{"compound": "tetragonal Mn₃Fe₄", "space_group": "I4/mmm", "method": "GAM", "net magnetic moment μ [μ_B/atom]": 1.86}
{"compound": "rhombohedral BaPb₃", "space_group": "R3̄m", "system": "+2.25% uniaxial strain along [0001]", "method": "r2SCAN", "calculated band gap E_g [eV]": 0.00, "observed": "unstrained BaPb3 (R-3m): band gap 0 eV (a metal, no gap)"}
{"compound": "trigonal Pt₃Ir₂Co₅", "space_group": "P3m1", "system": "+1.5% biaxial strain in the (0001) plane", "method": "PBEsol", "atomic volume [A^3/atom]": 13.1}
{"compound": "monoclinic Cs₂Rb₂TeSe", "space_group": "C2/c", "system": "Imma order", "method": "r2SCAN50", "calculated band gap E_g [eV]": 4.80}
{"compound": "orthorhombic Pt₅Au", "space_group": "Cmmm", "method": "LDA", "remark": "doubtful: it includes the strain energy of another functional's geometry", "formation energy from the elements [eV atom⁻¹]": 0.07}
{"compound": "trigonal Cd₃Hg₃SSe₅", "space_group": "P3m1", "method": "vdW-DF-cx", "formation energy from the elements [eV atom⁻¹]": -0.41}
{"compound": "Ba2ScBiO6", "space_group": "R-3", "method": "PBEsol", "remark": "doubtful: two programs disagree under PBEsol", "directional harmonic mean hole mass ⟨1/m_h*⟩⁻¹ [m_e]": 2.320}
{"compound": "FeIr4In3", "space_group": "P4/mmm", "system": "+2.4% biaxial strain in the (001) plane, other dimensions held", "method": "PBEsol+DMFT", "largest screened d-shell local moment in the paramagnetic phase [μB]": 2.936, "max. instantaneous d moment [μB]": 3.071}
{"compound": "orthorhombic SrLa₃Mg₄", "space_group": "Cmmm", "method": "LDA", "remark": "doubtful: it includes the strain energy of another functional's geometry", "total-energy difference E − E(ordered P4/mmm) [meV/atom]": -9.683}
{"compound": "orthorhombic Mg₂NiSe₄", "space_group": "Imma", "method": "r2SCAN", "mean density of states in a window of roughly ±0.4 eV centred on E_F [states/eV per atom]": 0.491}
{"compound": "rock-salt YN", "system": "+1.6% biaxial strain in the (110) plane", "method": "GW (G0W0@r2SCAN)", "calculated band gap E_g [eV]": 0.77, "observed": "unstrained YN (Fm-3m): band gap 1.5 eV"}
{"compound": "orthorhombic Pb₄GaTaO₈", "space_group": "Cmmm", "system": "at 2 GPa", "method": "r2SCAN", "electron effective mass [m_e]": 0.36}
{"compound": "Sn5Pb2Si3", "space_group": "Imm2", "method": "vdW-DF2", "atomic volume [A^3/atom]": 35.4}
{"compound": "monoclinic InGa₃N₃Sb", "space_group": "Cm", "system": "+2.4% biaxial strain in the (001) plane", "method": "AM05", "remark": "doubtful", "mean density of states in a window of roughly ±0.2 eV centred on E_F [states/eV per atom]": 0.146, "strain energy [meV/atom]": 5.268}
{"compound": "rhombohedral In₄Al₃P₆Sb", "space_group": "R3m", "method": "HSE06", "formation energy from the elements [eV atom⁻¹]": -0.40}
{"compound": "orthorhombic Co₃GeSi", "space_group": "Cmcm", "system": "spins ferromagnetic", "method": "LDA", "net magnetic moment μ [μ_B/atom]": 0.18}
{"compound": "orthorhombic SnGeSeTe₃", "space_group": "Cmc2₁", "method": "r2SCAN+D3(BJ)", "atomic volume [A^3/atom]": 29.7}
{"compound": "monoclinic Ga₅AlP₂Sb₄", "space_group": "C2", "system": "-1.6% biaxial strain in the (001) plane", "method": "OFR2", "calculated minimum direct energy gap [eV]": 0.708}
{"compound": "cubic K₃SbO₄", "space_group": "P4̄3n", "system": "-4.5% biaxial strain in the (001) plane, other dimensions held", "method": "SCAN", "calculated minimum direct energy gap [eV]": 3.437}
{"compound": "rhombohedral InAl₃Sb₂As₂", "space_group": "R3m", "system": "-0.75% biaxial strain in the (0001) plane", "method": "r2SCAN", "atomic volume [A^3/atom]": 27.1}
{"compound": "orthorhombic MgCrCo₂B₄", "space_group": "Pmmm", "method": "SOGGA", "mean density of states in a window of roughly ±0.2 eV centred on E_F [states/eV per atom]": 0.503}
{"compound": "tetragonal CoIn₃Ni₄", "space_group": "P4/mmm", "method": "PBEsol+DMFT", "largest screened d-shell local moment in the paramagnetic phase [μB]": 1.742, "max. instantaneous d moment [μB]": 1.917}
{"compound": "tetragonal RhPdNi₂Sn₂", "space_group": "P4mm", "method": "BEEF-vdW", "formation energy from the elements [eV atom⁻¹]": -0.28}
{"compound": "cubic LaAgZn₂", "space_group": "Fm3̄m", "method": "PBEsol", "atomic volume [A^3/atom]": 19.9}